compound; space group; system; functional; result; experiment
ThTiO4; I41/a; temperature: 300; r²SCAN; "lattice contribution to the thermal conductivity at 300 K, maximized over direction (Boltzmann equation, r2SCAN functional) 5.42 W m⁻¹ K⁻¹; directionally averaged lattice thermal conductivity κ_l at 300 K for a monoisotopic composition (Peierls–Boltzmann equation, r2SCAN) 5.35 W m⁻¹ K⁻¹; four-phonon contribution to the total scattering rate of heat-carrying phonons at 300 K (BTE, r2SCAN) 2.7 %; MFP below which phonons contribute 50% of κ_lat at 300 K (r²SCAN, BTE) 31.0 nm; lattice contribution to the thermal conductivity along a at 300 K (Boltzmann transport, r2SCAN functional) 5.31 W m⁻¹ K⁻¹; κ_lat,b (300 K, BTE, r2SCAN) 5.31 W m⁻¹ K⁻¹"; -
CuMgGaTe3; C222_1; temperature: 300; r2SCAN+rVV10; "lattice contribution to the thermal conductivity at 300 K, maximized over direction (Boltzmann equation, r2SCAN functional) 8.28 W m⁻¹ K⁻¹; directionally averaged lattice thermal conductivity κ_l at 300 K for a monoisotopic composition (Peierls–Boltzmann equation, r2SCAN) 7.16 W m⁻¹ K⁻¹; relative weight of four-phonon processes in the scattering of heat-conducting phonons at 300 K from r2SCAN with van der Waals interactions 16.3 %; MFP below which phonons contribute 50% of κ_lat at 300 K (r²SCAN, BTE) 136.2 nm; lattice contribution to the thermal conductivity along a at 300 K (Boltzmann transport, r2SCAN functional) 7.85 W m⁻¹ K⁻¹; κ_lat,b (300 K, BTE, r2SCAN) 4.91 W m⁻¹ K⁻¹"; -
Cu2CdSnTe3Se; Cm; -; r²SCAN; "lattice contribution to the thermal conductivity at 300 K, maximized over direction (Boltzmann equation, r2SCAN functional) 4.55 W m⁻¹ K⁻¹; relative increase in r²SCAN κ_lat at T = 300 K on removing phonon-isotope scattering 1.0 %"; -
scheelite-type ScVO4; -; -; r²SCAN; lattice contribution to the thermal conductivity at 300 K, maximized over direction (Boltzmann equation, r2SCAN functional) 6.11 W m⁻¹ K⁻¹; -
BaZnCl4; Pnna; -; r2SCAN+rVV10; lattice contribution to the thermal conductivity at 300 K, maximized over direction (Boltzmann equation, r2SCAN functional) 0.74 W m⁻¹ K⁻¹; -
ScBr2Cl; C2/m; -; r2SCAN+rVV10; lattice contribution to the thermal conductivity at 300 K, maximized over direction (Boltzmann equation, r2SCAN functional) 2.85 W m⁻¹ K⁻¹; -
Ag3Hg2In3Te8; P-4; -; r2SCAN+rVV10; lattice contribution to the thermal conductivity at 300 K, maximized over direction (Boltzmann equation, r2SCAN functional) 0.74 W m⁻¹ K⁻¹; -
Mg3ZnSe4; Pmn21; temperature: 300; r2SCAN+rVV10; "lattice contribution to the thermal conductivity at 300 K, maximized over direction (Boltzmann equation, r2SCAN functional) 11.95 W m⁻¹ K⁻¹; directionally averaged lattice thermal conductivity κ_l at 300 K for a monoisotopic composition (Peierls–Boltzmann equation, r2SCAN) 12.33 W m⁻¹ K⁻¹; relative weight of four-phonon processes in the scattering of heat-conducting phonons at 300 K from r2SCAN with van der Waals interactions 16.2 %; MFP below which phonons contribute 50% of κ_lat at 300 K (r²SCAN, BTE) 116.4 nm; lattice contribution to the thermal conductivity along a at 300 K (Boltzmann transport, r2SCAN functional) 11.66 W m⁻¹ K⁻¹; κ_lat,b (300 K, BTE, r2SCAN) 11.48 W m⁻¹ K⁻¹"; -
LaVN3; P1; -; r²SCAN; lattice contribution to the thermal conductivity at 300 K, maximized over direction (Boltzmann equation, r2SCAN functional) 8.73 W m⁻¹ K⁻¹; -
Al6C3N2; R-3m; temperature: 300; r²SCAN; "lattice contribution to the thermal conductivity at 300 K, maximized over direction (Boltzmann equation, r2SCAN functional) 25.42 W m⁻¹ K⁻¹; directionally averaged lattice thermal conductivity κ_l at 300 K for a monoisotopic composition (Peierls–Boltzmann equation, r2SCAN) 24.37 W m⁻¹ K⁻¹; four-phonon contribution to the total scattering rate of heat-carrying phonons at 300 K (BTE, r2SCAN) 6.9 %; MFP below which phonons contribute 50% of κ_lat at 300 K (r²SCAN, BTE) 36.0 nm; lattice contribution to the thermal conductivity along a at 300 K (Boltzmann transport, r2SCAN functional) 25.42 W m⁻¹ K⁻¹; κ_lat,b (300 K, BTE, r2SCAN) 25.42 W m⁻¹ K⁻¹"; -
AgZn2AlS4; I-42m; -; r2SCAN+rVV10; "lattice contribution to the thermal conductivity at 300 K, maximized over direction (Boltzmann equation, r2SCAN functional) 4.76 W m⁻¹ K⁻¹; isotope effect P = κ_pure/κ_nat − 1 on the lattice thermal conductivity at 300 K in vdW-corrected r2SCAN 1.75 %"; -
orpiment (As2S3); -; -; r2SCAN+rVV10; lattice contribution to the thermal conductivity at 300 K, maximized over direction (Boltzmann equation, r2SCAN functional) 6.33 W m⁻¹ K⁻¹; -
Ag2BeSiTe4; I-4; -; r²SCAN; lattice contribution to the thermal conductivity at 300 K, maximized over direction (Boltzmann equation, r2SCAN functional) 1.65 W m⁻¹ K⁻¹; -
ZnSb2O6; P42/mnm; -; r²SCAN; lattice contribution to the thermal conductivity at 300 K, maximized over direction (Boltzmann equation, r2SCAN functional) 19.97 W m⁻¹ K⁻¹; -
AgMg2InSe4; Pmn2_1; temperature: 300; r2SCAN+rVV10; "lattice contribution to the thermal conductivity at 300 K, maximized over direction (Boltzmann equation, r2SCAN functional) 1.94 W m⁻¹ K⁻¹; directionally averaged lattice thermal conductivity κ_l at 300 K for a monoisotopic composition (Peierls–Boltzmann equation, r2SCAN) 1.74 W m⁻¹ K⁻¹; four-phonon contribution to the total scattering rate of heat-carrying phonons at 300 K (BTE, r2SCAN) 26.0 %; MFP below which phonons contribute 50% of κ_lat at 300 K (r²SCAN, BTE) 55.2 nm; lattice contribution to the thermal conductivity along a at 300 K (Boltzmann transport, r2SCAN functional) 1.75 W m⁻¹ K⁻¹; κ_lat,b (300 K, BTE, r2SCAN) 1.48 W m⁻¹ K⁻¹"; -
ordered ZnTe0.25Se0.5S0.25; R3m; temperature: 300; r²SCAN; "lattice contribution to the thermal conductivity at 300 K, maximized over direction (Boltzmann equation, r2SCAN functional) 10.72 W m⁻¹ K⁻¹; directionally averaged lattice thermal conductivity κ_l at 300 K for a monoisotopic composition (Peierls–Boltzmann equation, r2SCAN) 10.43 W m⁻¹ K⁻¹; four-phonon contribution to the total scattering rate of heat-carrying phonons at 300 K (BTE, r2SCAN) 14.2 %; MFP below which phonons contribute 50% of κ_lat at 300 K (r²SCAN, BTE) 126.6 nm; lattice contribution to the thermal conductivity along a at 300 K (Boltzmann transport, r2SCAN functional) 10.72 W m⁻¹ K⁻¹; κ_lat,b (300 K, BTE, r2SCAN) 10.72 W m⁻¹ K⁻¹"; -
SiSeS; P2_1/c; -; r2SCAN+rVV10; lattice contribution to the thermal conductivity at 300 K, maximized over direction (Boltzmann equation, r2SCAN functional) 6.89 W m⁻¹ K⁻¹; -
RbCd4P3; P4/mmm; -; r2SCAN+rVV10; lattice contribution to the thermal conductivity at 300 K, maximized over direction (Boltzmann equation, r2SCAN functional) 1.59 W m⁻¹ K⁻¹; -
AlNbO4; P2/c; temperature: 300; r²SCAN; "lattice contribution to the thermal conductivity at 300 K, maximized over direction (Boltzmann equation, r2SCAN functional) 12.79 W m⁻¹ K⁻¹; directionally averaged lattice thermal conductivity κ_l at 300 K for a monoisotopic composition (Peierls–Boltzmann equation, r2SCAN) 10.14 W m⁻¹ K⁻¹; four-phonon contribution to the total scattering rate of heat-carrying phonons at 300 K (BTE, r2SCAN) 3.6 %; MFP below which phonons contribute 50% of κ_lat at 300 K (r²SCAN, BTE) 27.5 nm; lattice contribution to the thermal conductivity along a at 300 K (Boltzmann transport, r2SCAN functional) 11.27 W m⁻¹ K⁻¹; κ_lat,b (300 K, BTE, r2SCAN) 6.80 W m⁻¹ K⁻¹"; AlNbO4 (C2/m): thermal conductivity = 2 W/(m K) (polycrystal, 90.6% dense, 298 K, laser flash with DSC heat capacity)
CdAlBiTe; R3m; -; r²SCAN; lattice contribution to the thermal conductivity at 300 K, maximized over direction (Boltzmann equation, r2SCAN functional) 7.04 W m⁻¹ K⁻¹; -
ThRu2P2; Pnma; -; r²SCAN; lattice contribution to the thermal conductivity at 300 K, maximized over direction (Boltzmann equation, r2SCAN functional) 10.95 W m⁻¹ K⁻¹; -
ordered CaTe0.25Se0.75; R3m; temperature: 300; r²SCAN; "lattice contribution to the thermal conductivity at 300 K, maximized over direction (Boltzmann equation, r2SCAN functional) 3.70 W m⁻¹ K⁻¹; directionally averaged lattice thermal conductivity κ_l at 300 K for a monoisotopic composition (Peierls–Boltzmann equation, r2SCAN) 3.11 W m⁻¹ K⁻¹; four-phonon contribution to the total scattering rate of heat-carrying phonons at 300 K (BTE, r2SCAN) 12.9 %; MFP below which phonons contribute 50% of κ_lat at 300 K (r²SCAN, BTE) 16.2 nm; lattice contribution to the thermal conductivity along a at 300 K (Boltzmann transport, r2SCAN functional) 3.70 W m⁻¹ K⁻¹; κ_lat,b (300 K, BTE, r2SCAN) 3.70 W m⁻¹ K⁻¹"; -
ZnSnN2; P3m1; temperature: 300; r²SCAN; "lattice contribution to the thermal conductivity at 300 K, maximized over direction (Boltzmann equation, r2SCAN functional) 8.18 W m⁻¹ K⁻¹; directionally averaged lattice thermal conductivity κ_l at 300 K for a monoisotopic composition (Peierls–Boltzmann equation, r2SCAN) 7.74 W m⁻¹ K⁻¹; four-phonon contribution to the total scattering rate of heat-carrying phonons at 300 K (BTE, r2SCAN) 11.0 %; MFP below which phonons contribute 50% of κ_lat at 300 K (r²SCAN, BTE) 35.9 nm; lattice contribution to the thermal conductivity along a at 300 K (Boltzmann transport, r2SCAN functional) 7.35 W m⁻¹ K⁻¹; κ_lat,b (300 K, BTE, r2SCAN) 7.35 W m⁻¹ K⁻¹"; -
SrIn2P2; P6_3/mmc; -; r²SCAN; "lattice contribution to the thermal conductivity at 300 K, maximized over direction (Boltzmann equation, r2SCAN functional) 7.95 W m⁻¹ K⁻¹; directionally averaged lattice thermal conductivity κ_l at 300 K for a monoisotopic composition (Peierls–Boltzmann equation, r2SCAN) 7.10 W m⁻¹ K⁻¹; four-phonon contribution to the total scattering rate of heat-carrying phonons at 300 K (BTE, r2SCAN) 7.0 %; MFP below which phonons contribute 50% of κ_lat at 300 K (r²SCAN, BTE) 60.5 nm; lattice contribution to the thermal conductivity along a at 300 K (Boltzmann transport, r2SCAN functional) 7.95 W m⁻¹ K⁻¹; κ_lat,b (300 K, BTE, r2SCAN) 7.95 W m⁻¹ K⁻¹"; -